Calculated properties

MnTe₂ in Cmcm, #63
functional: HSE
largest local magnetic moment (spin contribution): 4.078 μB
measured: MnTe2 (Pa-3): ordered moment = 4.28 μB (for Mn, 4 K, neutron diffraction)